{"compound": "tetragonal ZnGeSe2", "space_group": "P4mm, no. 99", "method": "PBE", "remark": "doubtful: it includes the strain energy of another functional's geometry", "formation enthalpy [eV atom⁻¹]": -0.1}
{"compound": "rhombohedral BaZr3O6", "space_group": "R32, no. 155", "system": "at 15 GPa", "method": "PBEsol", "relative volume variation [%]": -8.177}
{"compound": "α-V2O5", "space_group": "Pmmn", "experimental value": "volume = 12.80 Å³/atom (292 K, diffraction)", "method": "LDA", "remark": "doubtful: it relaxed to a cell whose proportions differ from the given one's by over 8%", "volume [Å³ per atom]": 12}
{"compound": "rhombohedral ScInO3", "space_group": "R32, no. 155", "method": "PBEsol", "volume [Å³ per atom]": 12}
{"compound": "tetragonal Ti2Ag", "space_group": "I4/mmm, no. 139", "system": "at 1.5 GPa", "method": "SCAN", "remark": "doubtful: the average over energy may be far from the value at the Fermi level itself, and can even change the other way", "density of states within about 0.2 eV of the Fermi energy [states/eV per atom]": 0.605}
{"compound": "β-Li3N", "experimental value": "Li3N (P6/mmm): volume = 11.36 Å³/atom (diffraction)", "method": "vdW-DF2", "volume [Å³ per atom]": 9}
{"compound": "tetragonal NiCuAl", "space_group": "I4mm, no. 107", "method": "PBEsol", "formation enthalpy [eV atom⁻¹]": -0.4}
{"compound": "stannite Cu2MnSnSe4", "space_group": "I-42m", "method": "RPBE", "volume [Å³ per atom]": 26}
{"compound": "Sr2ScTaO6", "space_group": "Amm2", "system": "+3.6% shear strain between [001] and [100]", "method": "PBEsol", "remark": "doubtful", "hole eff. mass (directional harmonic avg.) [m0]": 1.528}
{"compound": "Ca2Ti2MnO8", "space_group": "C2/m", "system": "+1% biaxial strain in the (001) plane", "method": "PET-OMat-S (machine-learned potential)", "lowest optical phonon frequency at Γ (imaginary shown as negative) [cm^-1]": 70.23}
{"compound": "Au3CuSn4", "space_group": "P2/m", "system": "+1.5% uniaxial strain along [001]", "method": "PBEsol", "volume [Å³ per atom]": 22}
{"compound": "rhombohedral TiTaCAl", "space_group": "R3m, no. 160", "system": "+3% uniaxial strain along [11-20]", "method": "PET-MAD-S 1.6 (machine-learned potential)", "volume [Å³ per atom]": 14}
{"compound": "orthorhombic BaSn2S3", "space_group": "Cmcm, no. 63", "experimental value": "BaSn2S3 (P21/m): volume = 26.70 Å³/atom (diffraction)", "method": "PBEsol", "volume [Å³ per atom]": 29}
{"compound": "orthorhombic V7WCN5", "space_group": "Amm2, no. 38", "method": "PBE", "density of states within about 0.4 eV of the Fermi energy [states/eV per atom]": 0.570}
{"compound": "InGa2AlSb4", "space_group": "Pm", "method": "PBE", "volume [Å³ per atom]": 32}
{"compound": "tetragonal YNbO4", "space_group": "P-4m2, no. 115", "system": "at 8 GPa", "experimental value": "YNbO4 (C2/c) at ambient pressure: volume = 12.36 Å³/atom (diffraction)", "method": "MACE-MPA-0 (machine-learned potential)", "volume [Å³ per atom]": 11}